First-principles data

Crystal & Symmetry & System & measured & Theory & Conduction band minimum below the vacuum level [eV] \\
\hline
GaAlN2 & - & (11-20) film, about 8 Å thick, with In for the outermost Ga & - & DFT (LDA) & 4.09 \\
Cs2TiCl4Br2 & Imm2 & (110) surface, 12.0 Å film & - & DFT-PBEsol & 4.37 \\
tungsten(IV) sulfide & P6$_3$/mmc & 2D slab, 2L & WS2 (R3m): electron affinity 3.62 eV (film, 1 layer, inverse photoemission with UPS) & PBE+D3(BJ) & 3.91 \\
CdSe & - & (10-10) film, about 11 Å thick, with S for the outermost Se & - & BLYP & 4.34 \\
LaCuOSe & P4/nmm & (100) surface, 6.0 Å film & - & vdW-DF-C09 & 2.25 \\
MgPbSSe & R3m & (11$\bar{2}$0) surface, d$_{slab}$ = 4.0 Å & - & DFT (LDA) & 3.26 \\
gamma-gallium monoselenide & R3m & 2D slab, 3L & GaSe (phase not stated): electron affinity 3.35 eV & PBE+D3(BJ) & 4.07 \\
GeAsSe & Pnna & 2D slab, 3L & - & DFT (LDA) & 3.94 \\